MS2 gives BaRh₂P₂ (space group I4/mmm, no. 139) a D(E) averaged from about 0.2 eV below to about 0.2 eV above EF of 0.530 states/eV per atom.

PBEsol gives GeSi₂C₂Sn (space group Cm, no. 8) (-2% uniaxial strain along [001]) a D(E) averaged from about 0.2 eV below to about 0.2 eV above EF of 0.089 states/eV per atom, a strain energy Es of 2.605 meV per atom and an applied uniaxial stress (σ > 0 for tension) of -2.717 GPa.

LDA gives Fe (elemental iron) (space group Fm3̄m, no. 225) (remark: doubtful) a D(E) averaged from about 0.2 eV below to about 0.2 eV above EF of 1.564 states/eV per atom, a Fermi velocity averaged over the Fermi surface of 3.860 10⁵ m/s, a VRH shear modulus G of 205.8 GPa, a Hill Young's modulus EH of 515.4 GPa, a C11 of 517.2 GPa and a C12 of 261.1 GPa. As measured, Fe (Im-3m) has a shear modulus of 80 GPa (99.9+% purity) and a Young's modulus of 212 GPa (polycrystal, 293 K, flexural resonance).

r2SCAN gives ordered HgSe₀.₅Te₀.₅ (space group R3̄m, no. 166) (on the lattice of Pb2SeTe) a D(E) averaged from about 0.2 eV below to about 0.2 eV above EF of 0.689 states/eV per atom and a Fermi velocity averaged over the Fermi surface of 4.572 10⁵ m/s.

PBEsol predicts that TaNbGe (space group P3m1) has a D(E) averaged from about 0.2 eV below to about 0.2 eV above EF of 0.549 states/eV per atom and a Fermi velocity averaged over the Fermi surface of 4.151 10⁵ m/s.

PBE+D3(BJ) predicts that Pt₃SSe₅ (space group P3m1, no. 156) (+2% biaxial strain in the (0001) plane, other dimensions held) has a D(E) averaged from about 0.2 eV below to about 0.2 eV above EF of 0.227 states/eV per atom, a strain energy Es of 11.12 meV per atom and a direction-averaged in-plane stress σip (positive for tension) of 4.693 GPa.

LAK gives FePtNi₂ (space group P6̄m2, no. 187) (+2.4% uniaxial strain along [1-100]) a D(E) averaged from about 0.2 eV below to about 0.2 eV above EF of 1.160 states/eV per atom, a Fermi velocity averaged over the Fermi surface of 2.923 10⁵ m/s, a spin polarisation near the Fermi level of -73.89 % and a maximum atom-resolved spin moment of 3.100 μ_B.

r2SCAN gives CoFe (space group Pm3̄m, no. 221) a D(E) averaged from about 0.2 eV below to about 0.2 eV above EF of 0.276 states/eV per atom, a spin polarisation near the Fermi level of -3.20 % and a maximum atom-resolved spin moment of 3.172 μ_B. Measurements on it find an ordered moment of 2.9 μB (for Fe).

PBEsol gives Ti₄CN₃ (space group R3̄m, no. 166) (-0.75% biaxial strain in the (0001) plane) a D(E) averaged from about 0.2 eV below to about 0.2 eV above EF of 0.354 states/eV per atom, a strain energy Es of 2.080 meV per atom and a direction-averaged in-plane stress σip (positive for tension) of -4.604 GPa.

PBEsol predicts that In₂O (diindium monoxide) (space group Pn3̄m, no. 224) has a D(E) averaged from about 0.2 eV below to about 0.2 eV above EF of 0.526 states/eV per atom.

TPSS predicts that MnP-type nickel monosilicide has a D(E) averaged from about 0.2 eV below to about 0.2 eV above EF of 0.256 states/eV per atom.

PBE predicts that Ga₄As₃ (space group R3̄m, no. 166) has a D(E) averaged from about 0.2 eV below to about 0.2 eV above EF of 0.435 states/eV per atom.

LDA predicts that CoNiB₂ (space group Pmn2₁, no. 31) has a D(E) averaged from about 0.2 eV below to about 0.2 eV above EF of 0.468 states/eV per atom.

PBE predicts that Hf3NbN4 (space group C2/m) (+2.4% biaxial strain in the (010) plane, other dimensions held) has a D(E) averaged from about 0.2 eV below to about 0.2 eV above EF of 0.342 states/eV per atom, a strain energy Es of 24.39 meV per atom and a direction-averaged in-plane stress σip (positive for tension) of 13.13 GPa.

PBEsol predicts that ordered Hf₀.₈Zr₀.₂N (space group Immm, no. 71) (+1% biaxial strain in the (001) plane) has a D(E) averaged from about 0.2 eV below to about 0.2 eV above EF of 0.287 states/eV per atom, a strain energy Es of 3.528 meV per atom and a direction-averaged in-plane stress σip (positive for tension) of 5.157 GPa.

LDA (VWN) predicts that TiNbCN (space group P4/mmm, no. 123) (on the lattice of HfNbCN) has a D(E) averaged from about 0.2 eV below to about 0.2 eV above EF of 0.439 states/eV per atom and a Fermi velocity averaged over the Fermi surface of 6.465 10⁵ m/s.

SCAN predicts that Hf₄Nb (space group P3̄m1, no. 164) has a D(E) averaged from about 0.2 eV below to about 0.2 eV above EF of 0.783 states/eV per atom.

PBEsol gives TiGeSi (space group C2/c, no. 15) (+1.6% biaxial strain in the (001) plane, other dimensions held) a D(E) averaged from about 0.2 eV below to about 0.2 eV above EF of 0.361 states/eV per atom, a strain energy Es of 6.359 meV per atom and a direction-averaged in-plane stress σip (positive for tension) of 4.786 GPa.

PBE gives Co (space group Fm-3m) a D(E) averaged from about 0.2 eV below to about 0.2 eV above EF of 1.160 states/eV per atom, a Fermi velocity averaged over the Fermi surface of 3.791 10⁵ m/s, a spin polarisation near the Fermi level of -73.94 %, a VRH shear modulus G of 103.0 GPa, a Hill Young's modulus EH of 268.2 GPa and a C11 of 299.5 GPa. In the lab, Co (Fm-3m) shows a Young's modulus of 199.7 GPa (β (fcc), 298 K) and a C11 of 225 GPa (298 K). In the lab, Co (P63/mmc) shows a shear modulus of 75 GPa.

SCAN predicts that Li₄SnSiP₄ (space group Amm2, no. 38) (at 3 GPa) has a D(E) averaged from about 0.2 eV below to about 0.2 eV above EF of 0.177 states/eV per atom.

rev-vdW-DF2 predicts that Si₂CGe (space group Pmm2, no. 25) has a D(E) averaged from about 0.2 eV below to about 0.2 eV above EF of 0.146 states/eV per atom.

PBEsol gives ZrSi4C3Ge2 (space group R3m) (at 9 GPa) (remark: doubtful: the cells may differ in a second way, such as a distortion that only some of them made, so their differences needn't come from the stated change) a D(E) averaged from about 0.2 eV below to about 0.2 eV above EF of 0.364 states/eV per atom.

PBE gives In3Ga (space group Cmmm) (-4.5% biaxial strain in the (100) plane) a D(E) averaged from about 0.2 eV below to about 0.2 eV above EF of 0.455 states/eV per atom and a Fermi velocity averaged over the Fermi surface of 10.93 10⁵ m/s.

PW91 gives Ti2V2Si3Ge (space group Pm) (-1.2% uniaxial strain along [100]) a D(E) averaged from about 0.2 eV below to about 0.2 eV above EF of 0.705 states/eV per atom.